I5NaRb4 (Immm) by PET-OMat-S+D3(BJ) (machine-learned potential) (remark: without LO-TO splitting) => maximum zone-center phonon frequency (no LO-TO splitting) 126 1/cm
GeSi5Sn6 (P3m1) by GFN1-xTB (tight binding) (remark: without LO-TO splitting) => maximum zone-center phonon frequency (no LO-TO splitting) 426 1/cm
XeC2O4F2 (C2/m), at 0.5 GPa by rVV10 (remark: without LO-TO splitting) => maximum zone-center phonon frequency (no LO-TO splitting) 2281 1/cm
Al5Cu2Ti (I4/mmm) by HSE06 (remark: without LO-TO splitting) => maximum zone-center phonon frequency (no LO-TO splitting) 332 1/cm
CdHgSTe (R3m) by r2SCAN (remark: without LO-TO splitting) => maximum zone-center phonon frequency (no LO-TO splitting) 255 1/cm
KLi3S2 (R-3m) by MACE-MPA-0 (machine-learned potential) (remark: without LO-TO splitting) => maximum zone-center phonon frequency (no LO-TO splitting) 432 1/cm
CdCu2Se2SiTe2 (Fmm2) by PET-OMAD-S (machine-learned potential) (remark: without LO-TO splitting) => maximum zone-center phonon frequency (no LO-TO splitting) 372 1/cm
F6GeKRb (P312) by r2SCAN (remark: without LO-TO splitting) => maximum zone-center phonon frequency (no LO-TO splitting) 601 1/cm
Ti3SiO (Pm-3m) by SevenNet-0 (machine-learned potential) (remark: without LO-TO splitting) => maximum zone-center phonon frequency (no LO-TO splitting) 440 1/cm
N5NbTi4 (I4/mmm) by MACE-MPA-0 (machine-learned potential) (remark: without LO-TO splitting) => maximum zone-center phonon frequency (no LO-TO splitting) 536 1/cm
La3O (P6_322) by HSE06 (remark: without LO-TO splitting) => maximum zone-center phonon frequency (no LO-TO splitting) 245 1/cm
Pb3S2Se2Sn (Pmm2) by SOGGA (remark: without LO-TO splitting) => maximum zone-center phonon frequency (no LO-TO splitting) 200 1/cm
Cu5Pd2 (C2/c) by EAM (force field) (remark: without LO-TO splitting) => maximum zone-center phonon frequency (no LO-TO splitting) 242 1/cm
antiperovskite Co3FeN by PBEsol (remark: without LO-TO splitting) => maximum zone-center phonon frequency (no LO-TO splitting) 673 1/cm
Y8C2BiPb3 (Amm2) by PET-OMat-S (machine-learned potential) (remark: without LO-TO splitting) => maximum zone-center phonon frequency (no LO-TO splitting) 515 1/cm
CoNi2 (P-3m1) by PBEsol (remark: without LO-TO splitting) => maximum zone-center phonon frequency (no LO-TO splitting) 281 1/cm
Ca2Cr2Cu2S5Te (Pm) by PET-OMat-S (machine-learned potential) (remark: without LO-TO splitting) => maximum zone-center phonon frequency (no LO-TO splitting) 312 1/cm
N2PbSiTi4 (P2/m) by r2SCAN (remark: without LO-TO splitting) => maximum zone-center phonon frequency (no LO-TO splitting) 625 1/cm
Na2FeC5N6H4O3 (Pnnm), -3% biaxial strain in the (001) plane, other dimensions held by PBEsol (remark: without LO-TO splitting) => maximum zone-center phonon frequency (no LO-TO splitting) 3662 1/cm [experiment: unstrained Na2FeC5N6H4O3 (Pnnm): highest zone-centre phonon = 3630 cm⁻¹ (FTIR)]
Cd2Mg2S3Te (R3m) by vdW-DF-C09 (remark: without LO-TO splitting) => maximum zone-center phonon frequency (no LO-TO splitting) 379 1/cm
PSc5Te4 (Immm) by PBEsol (remark: without LO-TO splitting) => maximum zone-center phonon frequency (no LO-TO splitting) 361 1/cm
rhombohedral perovskite AlLaO3 by PBEsol (remark: without LO-TO splitting) => maximum zone-center phonon frequency (no LO-TO splitting) 755 1/cm
trigonal Se, +1.5% uniaxial strain along [11-20] by r2SCAN+D3(BJ) (remark: without LO-TO splitting) => maximum zone-center phonon frequency (no LO-TO splitting) 236 1/cm [experiment: unstrained Se (trigonal, P3121): highest zone-centre phonon = 237 cm⁻¹ (A1 mode, Raman scattering)]
Ge4MgSr (P6/mmm) by PBEsol (remark: without LO-TO splitting) => maximum zone-center phonon frequency (no LO-TO splitting) 222 1/cm
CsKSn2As2 (P3m1) by PBEsol (remark: without LO-TO splitting) => maximum zone-center phonon frequency (no LO-TO splitting) 208 1/cm
CaC2 (I4/mmm), at 6 GPa by PBEsol (remark: without LO-TO splitting) => maximum zone-center phonon frequency (no LO-TO splitting) 1877 1/cm [experiment: CaC2 (I4/mmm) at ambient pressure: highest zone-centre phonon = 1860 cm⁻¹ (powder)]
Ba2PdPtSn4 (Amm2) by MACE-MPA-0 (machine-learned potential) (remark: without LO-TO splitting) => maximum zone-center phonon frequency (no LO-TO splitting) 142 1/cm
Li2SeTeTl2 (P4mm) by SevenNet-0 (machine-learned potential) (remark: without LO-TO splitting) => maximum zone-center phonon frequency (no LO-TO splitting) 271 1/cm
Ag2GaGeO6Y (C2) by MACE-MPA-0 (machine-learned potential) (remark: without LO-TO splitting) => maximum zone-center phonon frequency (no LO-TO splitting) 608 1/cm
CrN4Nb2Ti (R3m) by PET-OMat-S (machine-learned potential) (remark: without LO-TO splitting) => maximum zone-center phonon frequency (no LO-TO splitting) 556 1/cm
Hf2Mo2V3 (R-3m) by PBEsol (remark: without LO-TO splitting) => maximum zone-center phonon frequency (no LO-TO splitting) 225 1/cm
CdHgMgTe3 (C222_1) by PET-MAD-S 1.6+D3(BJ) (machine-learned potential) (remark: without LO-TO splitting) => maximum zone-center phonon frequency (no LO-TO splitting) 264 1/cm